We ran MACE-MPA-0 (machine-learned potential) on PbSnMgTe3 [C2/m] (C2 order with 57% unlike pairs) and found that its cell volume per atom is 31.6 A^3/atom.
We ran DFT (PBEsol) on orthorhombic Rh$_{2}$Ni$_{3}$ [No. 71] (remark: doubtful) and found that its total magnetic moment per atom is 0.14 Bohr magnetons per atom.
We ran DFT (PBEsol) on willemite-II Si$_{3}$N$_{4}$ (+0.5% biaxial strain parallel to (001)) (remark: doubtful) and found that its electron effective mass is 0.59 mₑ. As measured, Si3N4 (amorphous) has an electron mass of 0.5 m_e (film, approximate value).
When cubic Rh$_{4}$Ni$_{3}$PtGe$_{4}$ [No. 215] (pressure: 12 GPa) is calculated with HSE06 hybrid DFT, the cell volume per atom is 13.8 A^3/atom.
When tetragonal LaIrAl$_{6}$ [No. 123] is calculated with r2SCAN-L, the DOS within ~0.2 eV of E$_{F}$ is 0.339 states/eV per atom.
We ran WC+SOC on Zn3Se2Te [I-4m2] and found that its calculated bandgap is 0.60 eV.
When Ti2IrRh5 [I4/mmm] is calculated with DFT-LDA (remark: doubtful: it includes the strain energy of another functional's geometry), the formation energy from the elements is -0.66 eV per atom.
We ran WC on PtAlIn [P4/nmm] (+2.25% uniaxial strain along [100]) and found that its calculated bandgap is 0.00 eV.
We ran DFT (PBEsol) on rhombohedral In$_{2}$Al$_{3}$P$_{5}$ [No. 160] and found that its calculated smallest valence-to-conduction band gap at the same k-point is 1.522 eV.
When Hf4MnFe3 [P4/mmm] (at 4 GPa) is calculated with optPBE-vdW, the total magnetic moment per atom is 0.00 Bohr magnetons per atom.
When a 2D form of Pt$_{3}$S$_{2}$Te$_{2}$Se$_{2}$ (biaxial strain ε$_{∥}$ = +1%) is calculated with optB86b-vdW, the VBM depth below vacuum is 5.36 eV.
We ran rev-vdW-DF2 on tellurite (TeO$_{2}$) (-4.5% biaxial strain parallel to (001)) (remark: doubtful) and found that its m$_{h}$* (harmonic average over directions) is 0.811 mₑ.
We ran PET-OMAD-S (machine-learned potential) on trigonal Bi$_{2}$S$_{3}$ [No. 159] (+0.8% biaxial strain parallel to (0001)) and found that its elastic strain energy is 0.607 meV atom⁻¹ and its mean in-plane normal stress in the tension-positive convention is 0.480 GPa.
We ran DFT (PBEsol) on AlSiGe2C3N [Pm] and found that its formation energy from the elements is -0.15 eV per atom.
We ran RPA@r2SCAN on rhombohedral TiSHI [No. 160] and found that its formation energy from the elements is -0.87 eV per atom.
When hexagonal UCo$_{6}$Ge$_{6}$ [No. 191] (uniaxial strain ε = +1.6% along [11$\bar{2}$0]) is calculated with DFT (PBEsol), the mean strain normal to the load axis is -0.362 %.
We ran r2SCAN+D3(BJ) on TePCl [P3m1] and found that its cell volume per atom is 24.7 A^3/atom.
When orthorhombic Mg$_{4}$SSe$_{3}$ [No. 38] (+2.4% biaxial strain parallel to (001)) is calculated with DD-r2SCANH, the calculated bandgap is 4.37 eV.
We ran DFT-LDA on Sr2AgAuO4 [C2/m] (remark: doubtful) and found that its electron effective mass is 1.10 mₑ.
When orthorhombic SiSSe [No. 46] is calculated with HSE06+D3, the calculated smallest valence-to-conduction band gap at the same k-point is 3.813 eV and the m$_{h}$* (harmonic average over directions) is 1.772 mₑ.
We ran HSE06+D3 on monoclinic Hf$_{3}$S$_{5}$Se [No. 8] and found that its calculated smallest valence-to-conduction band gap at the same k-point is 1.911 eV and its m$_{h}$* (harmonic average over directions) is 0.343 mₑ. In experiments on Hf3S5Se (alloy, P-3m1), the band gap is 1.73 eV (300 K, optical absorption edge).
We ran DFT (PBEsol) on hexagonal Sn$_{3}$S [No. 182] and found that its formation energy from the elements is 0.00 eV per atom.
When monoclinic Ag$_{2}$ZnSiS$_{2}$Se$_{2}$ [No. 5] is calculated with PET-MAD-S 1.6 (machine-learned potential), the B$_{0}$ is 58 GPa.
We ran PET-OMat-S (machine-learned potential) on monoclinic Sr$_{4}$MgZn$_{3}$Ge$_{4}$ [No. 12] and found that its cell volume per atom is 25.8 A^3/atom.
When NiVO4 [C2/m] (+3% uniaxial strain along [010]) is calculated with r2SCAN meta-GGA, the DOS within ~0.4 eV of E$_{F}$ is 0.194 states/eV per atom, the near-E$_{F}$ spin polarization is 95.47 %, the highest spin magnetic moment among all atomic sites is 0.932 μB, the elastic strain energy is 6.750 meV atom⁻¹ and the tension-positive uniaxial stress is 6.856 GPa.
When triclinic C$_{4}$H$_{8}$N$_{3}$O$_{4}$P [No. 1] is calculated with TASK (remark: doubtful), the m$_{h}$* (harmonic average over directions) is 5.656 mₑ.
We ran HSE06 hybrid DFT on rock-salt TiC [Fm-3m] (-1% uniaxial strain along [110]) and found that its calculated bandgap is 0.00 eV.
When Ca2LaTaO6 [R-3] is calculated with DFT (PBEsol), the formation energy from the elements is -3.19 eV per atom.
We ran SevenNet-l3i5+D3(BJ) (machine-learned potential) on Cs2LuInI6 [P4/mmm] (P4/mmm order with 33% unlike pairs) and found that its ΔE vs. Fm$\bar{3}$m order is 68.03 meV atom⁻¹.
We ran PBEsol+U on cubic Ba$_{2}$FePbO$_{6}$ [No. 225] (pressure: 6 GPa) (remark: not the ground state) and found that its DOS within ~0.2 eV of E$_{F}$ is 0.130 states/eV per atom, its near-E$_{F}$ spin polarization is 97.79 % and its highest spin magnetic moment among all atomic sites is 3.670 μB.
When wurtzite LiBr [P63mc] (at 4.5 GPa) is calculated with HSE06@PBE, the calculated bandgap is 6.48 eV. Experimentally, LiBr (NaCl structure, Fm-3m) at ambient pressure has a band gap of 7.6 eV.
We ran DFT-LDA on Fe5Pb [P-3m1] (no spin) (remark: doubtful: it includes the strain energy of another functional's geometry) and found that its relative energy vs. the run started from ferromagnetic order is 243.6 meV per Fe atom.